RuBi₂O₅ in No. 71
functional: r²SCAN+rVV10
V/N: 13.5 Å³/atom

YVO3 in Pnma
functional: r²SCAN+U
V/N: 11.3 Å³/atom
observed: volume = 11.14 Å³/atom (diffraction)

Mn₆Si₂B in No. 189, (101̄0) slab
functional: r²SCAN
E_surf: 2.10 J/m2

Ca2CrTiO6 in P21/c, bands: r2scan, kelvin: 600
functional: r²SCAN+DMFT on the frontier bands at 600 K, paramagnetic
long-lived local moment from DMFT on the frontier bands: 2 μ_B

Mn2PtAl in Cmcm
functional: r²SCAN
site magnetic moment (max.): 3.74 μ_B
magnetization: 0.00 T
magnitude of the spin polarisation P at the Fermi energy: 0.00 %
energy change from FM to the most stable non-FM ordering: -69 meV per magnetic atom

Ni₃SiO₅ in No. 11
functional: r²SCAN+U
net magnetic moment μ: 0.11 μB/atom

WSiO₃ in No. 51
functional: r²SCAN+U
theoretical density: 6.49 g/cm^3

ScZnO₂ in No. 7
functional: r²SCAN
V/N: 12.5 Å³/atom